## Co₃B₂O₆ [No. 5]
r2SCAN+U results
volume per atom: 10.2 Å^3/atom
expt.: Co3B2O6 (Pnnm): volume 9.49 Å³/atom (diffraction)